Calculated properties

compound	space group	system	functional	remark	calculated band gap [eV]	measured
defect chalcopyrite MnGa2Se4	-	-	HSE06	-	2.5	band gap 2.5 eV (single crystal, 298 K, optical absorption edge)
Mn2O3	R-3	(0001) in-plane biaxial strain of -3%	r2SCAN	-	0.0	unstrained Mn2O3 (ζ, perovskite, P-1): band gap 0.45 eV (direct)
NbSn2Se2S4	C2/m	-	HSEsol	-	0.0	-
BaSrZr2O6	R3m	-	PBEsol	-	3.3	-
HfO2	Pbcn	-1.5% uniaxial strain along [001]	HSE06	-	6.4	unstrained HfO2 (amorphous): band gap 5.7 eV (electron energy loss spectroscopy)
Mg2Cd2ZnS5	R3m	-	HSE06	-	2.0	-
Ca2Co2O5	P4/mmm	-	HSE06	not the ground state	0.0	-
In7AlSb8	Amm2	-	HSE06	-	0.5	-
Au5Ga3	P4/mmm	using the Au5Al3 cell parameters	HSE06	-	0.0	-
In2AlPAs2	P3m1	at 6 GPa	HSE12s	-	1.6	-
Zr6GeBi2	P-62c	-	r2SCAN	-	0.0	-
TlRbK2Cl4	P2/m	-	HSE06	-	5.2	-
C4H6N4O3S2	P-1	(100) in-plane biaxial strain of -1.5%	DD-r²SCANH	-	6.1	-
Rb2KAg3Sb2	R-3m	+2% biaxial strain in the (10-10) plane, other dimensions held	evGW@r²SCAN	-	2.2	-
half-Heusler ZrPdPb	F-43m	-	SOGGA11-X	-	1.6	-
Ga6AlPSb6	Imm2	-3% (001) biaxial strain, out-of-plane dimension fixed	B3LYP+SOC	-	1.3	-
Nb2TaVGe4Sb4	I4mm	-	LAK	-	0.0	-
TaVNi4	Pmmn	-	LDA	-	0.0	-
HfNi4Zn2Ge	P4/mmm	-	optB88-vdW	-	0.0	-
Ti4CoAg8Al3	P4/mmm	at p = 8 GPa	HSEsol	-	0.0	-
SnPbSe2	-	ultrathin sheet, using the SnHgSe2 cell parameters	HSE06@PBE	-	0.9	-
Mg2NiAl	P63/mmc	-	HSE06	-	0.0	-
GeCl3	R-3	at p = 1 GPa	LDA	-	3.4	-
hexagonal WO3	P6/mmm	-	SOGGA	-	0.6	WO3 (hexagonal, P6/mmm): band gap 2.74 eV (nanostructure, UV-vis diffuse reflectance)
Cs2NaFeBr6	Fm-3m	-	HSE06	not the ground state	2.2	-
GaIn3N2Sb2	Pm	uniaxial [001] strain of +2.4%	HSE06	-	0.0	-
NpCl3	P63/m	-	HSE06	-	3.4	-
Mg2Zn3Te2O3	P1	-	r2SCAN	-	1.1	-
Ga3B3As4Sb2	P3m1	-3.6% biaxial strain in the (0001) plane	PBEsol	-	0.0	-
C11H6ClO3P	P-1	-	r²SCAN+rVV10	-	2.7	-
Ruddlesden–Popper Sr3Ru2O7	I4/mmm	-	HISS	-	0.0	-
C2H8BrNOGe	P-1	at p = 4.5 GPa	HSE06+D3	-	4.9	-